As measured, unstrained Gd2O3 (Ia-3) has a volume of 15.70 Å³/atom (diffraction). With GGA-PBEsol, we obtain for hexagonal Gd2O3 (space group P-3m1) (+0.8% biaxial strain in the (11-20) plane) a cell volume per atom of 14 Å³/atom.

With PET-MAD-S 1.6 (machine-learned potential), we obtain for Au8Ag3 (space group C2/m) (-3% biaxial strain in the (001) plane) a cell volume per atom of 17 Å³/atom.

Calculations on ordered Ga₂SiTe₀.₅Se₀.₅ (space group I4̄) (at 4 GPa) with GGA-PBEsol yield a cell volume per atom of 23 Å³/atom.

Calculations on Mg₃La₄Ge (space group P4/mmm) (+1.5% biaxial strain in the (110) plane) with GGA-PBEsol yield a cell volume per atom of 29 Å³/atom.

Calculations on Ca₆Y₂O (space group Fm3̄m) with r²SCAN yield a cell volume per atom of 34 Å³/atom.

With HSE, we obtain for Mg2C3 (space group Pnnm) (+2% biaxial strain in the (001) plane) a cell volume per atom of 13 Å³/atom.

Measurements on C12H10Cl2HgN2O4 (P-1) find a volume of 11.63 Å³/atom (298 K, diffraction). With HSE06+D3, we obtain for C₁₂H₁₀Cl₂HgN₂O₄ (space group P1̄) a cell volume per atom of 11 Å³/atom.

Experiment gives Ca3SiO (Pnma) a volume of 20.98 Å³/atom (diffraction). Calculations on cubic antiperovskite Ca₃SiO with GGA-PBEsol yield a cell volume per atom of 20 Å³/atom.

Calculations on WCu₇ (space group Fm3̄m) with GFN1-xTB (tight binding) yield a cell volume per atom of 15 Å³/atom.

Calculations on Zr2NiSbP (space group P63/mmc) (+2.4% biaxial strain in the (0001) plane) with GGA-PBEsol yield a cell volume per atom of 18 Å³/atom.

With r²SCAN, we obtain for Cu₂AuAl (space group P4/mmm) a cell volume per atom of 14 Å³/atom.

Experimentally, VC (Fm-3m) has a volume of 9.14 Å³/atom (diffraction). With MS1, we obtain for vanadium carbide (space group P6₃/mmc) (started as wurtzite) a cell volume per atom of 11 Å³/atom.

With rev-vdW-DF2, we obtain for PtGe₆Se₃Te₄ (space group R3m) a cell volume per atom of 25 Å³/atom.

With DFT-LDA, we obtain for AuGaS2 (space group I-42d) a cell volume per atom of 21 Å³/atom.

With PET-OMat-S (machine-learned potential), we obtain for Mg6S2SeTe3 (space group P3m1) a cell volume per atom of 29 Å³/atom.

With GGA-PBEsol, we obtain for Sb₂O₂Te (space group I4/mmm) a cell volume per atom of 18 Å³/atom.